Computed values

According to r2SCAN meta-GGA, Sn2HfGeO8 [No. 65] has a polycrystalline shear wave velocity of 3.821 km s⁻¹ and a ΘD (elastic) of 562.2 K.

According to DFT (PBEsol), ordered Ga0.5Al0.5As [No. 12] has a polycrystalline shear wave velocity of 2.940 km s⁻¹ and a ΘD (elastic) of 340.2 K.

According to DFT (PBEsol), IrTiGe [No. 189] has a polycrystalline shear wave velocity of 2.812 km s⁻¹ and a ΘD (elastic) of 379.8 K. In experiments on IrTiGe (Pnma), the Debye temperature is 399 K (polycrystal, calorimetric, T^3 term of low-temperature specific heat).

According to r2SCAN meta-GGA, AuNi3 [No. 194] has a polycrystalline shear wave velocity of 2.018 km s⁻¹ and a ΘD (elastic) of 293.1 K.

According to DFT (PBEsol), CoMn3Y2Si4 [No. 115] has a polycrystalline shear wave velocity of 3.623 km s⁻¹ and a ΘD (elastic) of 488.5 K.

According to DFT (PBEsol), TiBa2O3H [No. 71] has a polycrystalline shear wave velocity of 2.852 km s⁻¹ and a ΘD (elastic) of 385.7 K.

According to DFT (PBEsol), ordered Hf0.75Ti0.25Fe2 [No. 160] (remark: doubtful) has a polycrystalline shear wave velocity of 2.825 km s⁻¹ and a ΘD (elastic) of 396.8 K.

At the r2SCAN meta-GGA level, CuBaPTe4 [No. 82] (remark: doubtful) shows a polycrystalline shear wave velocity of 1.290 km s⁻¹.

At the PET-OMat-S (machine-learned potential) level, ordered Ta0.25Nb0.75N [No. 15] shows a polycrystalline shear wave velocity of 4.235 km s⁻¹ and a ΘD (elastic) of 633.4 K.

According to HSE06 hybrid DFT, Al5CoRh4 [No. 123] has a polycrystalline shear wave velocity of 3.913 km s⁻¹ and a ΘD (elastic) of 551.7 K.

According to SevenNet-0 (machine-learned potential), Cu3MoS4 [No. 44] has a polycrystalline shear wave velocity of 1.729 km s⁻¹ and a ΘD (elastic) of 213.0 K.

At the r2SCAN meta-GGA level, Sn2Ta [No. 181] shows a polycrystalline shear wave velocity of 2.603 km s⁻¹ and a ΘD (elastic) of 314.1 K.